According to SOGGA, rhombohedral KLaS₂ (potassium lanthanum sulfide) [R3̄m, rhombohedral] (-3% uniaxial strain along [1-100]) (remark: without LO-TO splitting) has a highest zone-center phonon frequency of 244 cm⁻¹.

According to PET-OMAD-S (machine-learned potential), Zr6WPt [I4/mmm] (at 3 GPa) (remark: without LO-TO splitting) has a highest zone-center phonon frequency of 198 cm⁻¹.

According to HSE06 hybrid DFT, monoclinic Tl₂KCsO₂ [Cm, monoclinic] (remark: without LO-TO splitting) has a highest zone-center phonon frequency of 368 cm⁻¹.

At the DFT (PBEsol) level, Ti2CuAg3 [P-6m2] (+1.5% biaxial strain in the (11-20) plane) (remark: without LO-TO splitting) shows a highest zone-center phonon frequency of 217 cm⁻¹.

At the r2SCAN meta-GGA level, LaLuV2O8 [I-4m2] (-0.5% biaxial strain in the (001) plane) (remark: without LO-TO splitting) shows a highest zone-center phonon frequency of 922 cm⁻¹.

According to r2SCAN meta-GGA, tetragonal Al₄PAsSb₂ [P4̄m2, tetragonal] (remark: without LO-TO splitting) has a highest zone-center phonon frequency of 402 cm⁻¹.

According to DFT (PBEsol), orthorhombic SnIrNiMn [Pmmm, orthorhombic] (remark: without LO-TO splitting) has a highest zone-center phonon frequency of 244 cm⁻¹.

At the MACE-MPA-0 (machine-learned potential) level, Ti3ZnGa3Ge2 [P-62m] (remark: without LO-TO splitting) shows a highest zone-center phonon frequency of 250 cm⁻¹.

According to SevenNet-0 (machine-learned potential), orthorhombic Hf₄ON [Cmmm, orthorhombic] (remark: without LO-TO splitting) has a highest zone-center phonon frequency of 540 cm⁻¹.

At the BEEF-vdW level, tetragonal RhIrW₂ [P4/mmm, tetragonal] (remark: without LO-TO splitting) shows a highest zone-center phonon frequency of 185 cm⁻¹.

At the r2SCAN meta-GGA level, monoclinic Fr₄SeS₅ [Cm, monoclinic] (remark: without LO-TO splitting) shows a highest zone-center phonon frequency of 461 cm⁻¹.

According to DFT (PBEsol), tetragonal MnNb₄ [I4/m, tetragonal] (remark: without LO-TO splitting) has a highest zone-center phonon frequency of 258 cm⁻¹.

At the PET-OMAD-S (machine-learned potential) level, orthorhombic NbTiGe₄ [F222, orthorhombic] (remark: without LO-TO splitting) shows a highest zone-center phonon frequency of 295 cm⁻¹.

According to HSE06 hybrid DFT, trigonal BiNbBaO₆ [P312, trigonal] (remark: without LO-TO splitting) has a highest zone-center phonon frequency of 710 cm⁻¹.

According to DFT (PBEsol), trigonal MgCsSbBr₆ [P312, trigonal] (at 6 GPa) (remark: without LO-TO splitting) has a highest zone-center phonon frequency of 302 cm⁻¹.

According to r2SCAN meta-GGA, rhombohedral CaZrF₆ (calcium hexafluorozirconate) [R3̄, rhombohedral] (remark: without LO-TO splitting) has a highest zone-center phonon frequency of 628 cm⁻¹. When CaZrF6 (Fm-3m) is measured, the highest zone-centre phonon is 637 cm⁻¹ (powder, 295 K, micro-Raman).

According to DFT (PBEsol), monoclinic AgCuGeS₂Te [Cm, monoclinic] (+1.5% biaxial strain in the (010) plane) (remark: without LO-TO splitting) has a highest zone-center phonon frequency of 357 cm⁻¹.

According to PET-OMAD-S (machine-learned potential), tetragonal SnGeAs₂ [I4̄2d, tetragonal] (on the lattice of ZnGeAs2) (remark: without LO-TO splitting) has a highest zone-center phonon frequency of 283 cm⁻¹.

According to PET-OMat-S (machine-learned potential), Zr3CoNi2Al3 [P-62m] (remark: without LO-TO splitting) has a highest zone-center phonon frequency of 324 cm⁻¹.

According to DFT (PBEsol), cubic PtTi₃ [Pm3̄n, cubic] (at 1.5 GPa) (remark: without LO-TO splitting) has a highest zone-center phonon frequency of 315 cm⁻¹.

According to r2SCAN meta-GGA, InGa3PSb2As [Pmm2] (-3% uniaxial strain along [001], other dimensions held) (remark: without LO-TO splitting) has a highest zone-center phonon frequency of 323 cm⁻¹.

According to MACE-MPA-0 (machine-learned potential), Rb2MoI4Br2 [I4/mmm] (remark: doubtful: it relaxed to a cell whose proportions differ from the given one's by over 8%; without LO-TO splitting) has a highest zone-center phonon frequency of 184 cm⁻¹.

According to HSE06 hybrid DFT, Zr2Co2Cu [Immm] (remark: without LO-TO splitting) has a highest zone-center phonon frequency of 305 cm⁻¹.

At the PET-OMAD-S+D3(BJ) (machine-learned potential) level, rhombohedral MgCaAsCl [R3̄m, rhombohedral] (remark: without LO-TO splitting) shows a highest zone-center phonon frequency of 295 cm⁻¹.

At the DFT-LDA level, orthorhombic Cd₂HgS₂Se [Imm2, orthorhombic] (remark: without LO-TO splitting) shows a highest zone-center phonon frequency of 282 cm⁻¹.

At the DFT (PBEsol) level, orthorhombic CaMg₃O₄ [Cmmm, orthorhombic] (remark: without LO-TO splitting) shows a highest zone-center phonon frequency of 569 cm⁻¹.

At the PET-MAD-S 1.6 (machine-learned potential) level, hexagonal AgCu₃ [P6̄m2, hexagonal] (remark: without LO-TO splitting) shows a highest zone-center phonon frequency of 238 cm⁻¹.

At the r2SCAN meta-GGA level, AgBi3Se6 [P-1] (remark: without LO-TO splitting) shows a highest zone-center phonon frequency of 228 cm⁻¹.

At the MACE-MPA-0 (machine-learned potential) level, rhombohedral ZnAg₂Sr [R3̄m, rhombohedral] (remark: without LO-TO splitting) shows a highest zone-center phonon frequency of 141 cm⁻¹.

At the DFT (PBEsol) level, cubic ZnNiCoZr [F4̄3m, cubic] (+1% uniaxial strain along [111]) (remark: without LO-TO splitting) shows a highest zone-center phonon frequency of 233 cm⁻¹.

At the HSE06 hybrid DFT level, tetragonal TiSnGe₂Te₂ [P4mm, tetragonal] (+2.4% uniaxial strain along [001], other dimensions held) (remark: without LO-TO splitting) shows a highest zone-center phonon frequency of 220 cm⁻¹.

At the r2SCAN meta-GGA level, monoclinic Ir₃Rb₂CsTe₆ [Cm, monoclinic] (remark: without LO-TO splitting) shows a highest zone-center phonon frequency of 176 cm⁻¹.